Crystal; Symmetry; Case; Method; Remark; Result; lab value
AlY4Zn2; R-3m; -; MACE-MPA-0 (machine-learned potential); -; bulk elastic modulus 51 GPa; -
NaNCO; Cm; -; rVV10; -; heat of formation -1.03 eV/atom; -
MgS4Se2Zn5; P3m1; at 3 GPa; HSE; -; "unit cell dimension a 3.864 Å; length of lattice vector c 19.09 Å; theoretical density 4.288 g/cm^3; ⟨dNN⟩ 2.351 Å; shortest Mg–X distance (X in the first shell) 2.415 Å; maximum first-shell Mg–neighbour separation r_max 2.457 Å"; -
GaO6Y3; Cmc21; +1% biaxial strain in the (001) plane; r²SCAN; -; calculated smallest direct gap 4.347 eV; unstrained GaO6Y3 (Cmc21): band gap 5.49 eV (powder, UV-visible absorption)
GaV2; Cmcm; -; PET-MAD-S 1.6 (machine-learned potential); -; bulk elastic modulus 157 GPa; -
BaCa3Se4; Imma; -; EV93; -; effective mass of electrons 0.47 m_0; -
ordered Mg0.25Hg0.5Zn0.25Te; Pmm2; -1% uniaxial strain along [001]; HSE; -; "calculated smallest direct gap 1.144 eV; harmonic average of the effective mass of holes over crystal directions 0.192 m_0; elastic strain energy 0.300 meV per atom; uniaxial stress (tension positive) -0.273 GPa"; -
HgMg3S6Zn2; P1; P1 order with 50% unlike pairs; PET-MAD-S 1.6 (machine-learned potential); -; "isotropic aggregate VS 2.451 km/s; Debye temperature from elastic constants 291.7 K"; -
rh-indium sesquioxide; -; -; mBJ; doubtful; harmonic average of the effective mass of holes over crystal directions 1.789 m_0; -
NbO8SiSrV; P3; -; GGA-PBEsol; -; average volume per atom 13.8 Å³/atom; -
ordered MgNi5As1.5P0.5; C2; +1.5% biaxial strain in the (010) plane; HSE; -; average volume per atom 13.0 Å³/atom; -
Ag2Au8NbTi; P4/mmm; -; PET-OMat-S (machine-learned potential); -; "elastic stiffness c44 36.67 GPa; Poisson's ratio (Voigt–Reuss–Hill average) 0.399; polycrystalline longitudinal sound velocity 3.314 km/s; isotropic aggregate VS 1.356 km/s; Debye temperature from elastic constants 175.1 K"; -
GeSi3Sn2; P3m1; -2% biaxial strain in the (0001) plane; LAK; -; density of states within about 0.4 eV of the Fermi energy 0.141 states/eV per atom; -
dibarium silicate; P21/m; -3.6% biaxial strain in the (100) plane, other dimensions held; HSE; doubtful; harmonic average of the effective mass of holes over crystal directions 4.456 m_0; -
ε-InSe; P-6m2; -; PBEsol+D3(BJ); -; "isotropic shear modulus μ (Hill approximation) 18.17 GPa; isotropic Young's modulus in the Voigt–Reuss–Hill (VRH) scheme 46.51 GPa; relative total energy (P63/mmc phase taken as zero) -2.07 meV per atom; Poisson's ratio (Voigt–Reuss–Hill average) 0.280"; -
Fe2Mn3Ni2Ru; R3m; -; PET-OMat-S (machine-learned potential); -; "elastic stiffness c44 69.91 GPa; Poisson's ratio (Voigt–Reuss–Hill average) 0.238; polycrystalline longitudinal sound velocity 5.276 km/s; isotropic aggregate VS 3.092 km/s; Debye temperature from elastic constants 452.0 K"; -